First-principles data

When Au2Sn3Pb in P-4m2 is calculated with DFT-r2SCAN, the average volume per atom is 26.1 Å³ per atom.
When Pt3AuSb8 in R-3 is calculated with DFT-r2SCAN, the ΔHf is -0.41 eV/atom.
We ran DFT-PBEsol on Co3Pt3Cu in Cm (+4.5% shear strain between [001] and [010]) and found that its mean nearest-neighbour distance is 2.525 angstrom, its shortest center-to-vertex distance in the Cu coordination polyhedron is 2.520 angstrom and its distance from Cu to its farthest first-shell neighbor is 2.729 angstrom.
When GdCu2Ge2 in I4/mmm is calculated with PET-OMat-S (machine-learned potential), the average volume per atom is 17.3 Å³ per atom.
When Na8Mo2N4SO3 in P1 is calculated with DFT-PBEsol, the average volume per atom is 16.2 Å³ per atom.
We ran HSE03 on Ti3Mo5 in P4/mmm (+1.2% biaxial strain in the (110) plane) and found that its average volume per atom is 15.7 Å³ per atom.
When ordered PbS0.5Te0.5 in Amm2 is calculated with TASK, the theoretical direct band gap is 1.408 eV.
We ran N12 on C6H6I2N2O in P-1 (remark: doubtful) and found that its direction-averaged hole mass mh (harmonic mean) is 4.409 m₀.
When BaSb4O6 in P4/mmm (on the lattice of BaV4O6) is calculated with MACE-MPA-0 (machine-learned potential), the compression modulus is 271 GPa.
We ran HSE06+D3 on C4H4O2 in P-1 (at 4 GPa) and found that its average volume per atom is 8.3 Å³ per atom. In the lab, C4H4O2 (P-1) at ambient pressure shows a volume of 10.66 Å³/atom (190 K, diffraction).
When PbAu2SiSe4 in I222 (on the lattice of BaAu2SiSe4) is calculated with DFT-HSE06, the electron effective mass is 0.53 m₀.
We ran PET-OMAD-S (machine-learned potential) on Ba2BiBr in R-3m and found that its average volume per atom is 41.7 Å³ per atom.
We ran DFT-PBEsol on TiRhCoSn in R3m and found that its theoretical band gap Eg is 0.17 eV.
When Zr3AlS in Cmcm is calculated with DFT-r2SCAN, the ΔHf is -1.00 eV/atom.
We ran PET-OMat-S (machine-learned potential) on Cd5Ir6Al in Immm and found that its ΔHf is 0.11 eV/atom.
We ran SevenNet-l3i5 (machine-learned potential) on Al2Ga2S5Se in C2 (-0.75% biaxial strain in the (001) plane) and found that its average volume per atom is 18.5 Å³ per atom.
We ran SCAN on Mg4CdBeS6 in P2/m and found that its theoretical direct band gap is 2.621 eV.
When Pb5CdSeTe5 in P3m1 (-0.8% biaxial strain in the (0001) plane) is calculated with DFT-r2SCAN, the electron effective mass is 0.20 m₀.
We ran rSCAN on a sheet of TiS2 (on the lattice of HfS2) and found that its CBM depth below vacuum is 5.84 eV.
When K2PdBr3Cl in Amm2 is calculated with DD-r2SCANH, the theoretical direct band gap is 4.372 eV and the median optical transition energy is 12.04 eV.
We ran DFT-r2SCAN on Ni2AuCuSn4 in P-3m1 and found that its density of electronic states g(E) within roughly 0.2 eV on either side of the Fermi level is 0.403 states/eV per atom, its VRH shear modulus G is 44.08 GPa, its VRH-averaged elastic modulus E is 116.5 GPa, its stiffness matrix element C11 is 154.4 GPa, its stiffness matrix element C12 is 92.00 GPa and its stiffness matrix element C13 is 77.30 GPa.
When Cu2BiInSe4 in I-42m is calculated with vdW-DF3-opt2, the theoretical direct band gap is 0.927 eV.
When Zr4NiGa in P4/mcc (at 3 GPa) is calculated with DFT (LDA), the density of electronic states g(E) within roughly 0.4 eV on either side of the Fermi level is 1.242 states/eV per atom.
We ran r2SCAN+D3(BJ) on C2H9N11O8 in C2/c (at 1.5 GPa) (remark: doubtful: two programs disagree under rVV10) and found that its direction-averaged hole mass mh (harmonic mean) is 4.364 m₀.